[r2SCAN+rVV10] Al5C3N (space group P63/mmc): volume per atom = 11.1 Å^3/atom [expt.: Al5C3N (P63mc): volume 11.22 Å³/atom (diffraction)]
[DFT-r2SCAN] TaMg3ON3 (space group No. 160): volume per atom = 10.0 Å^3/atom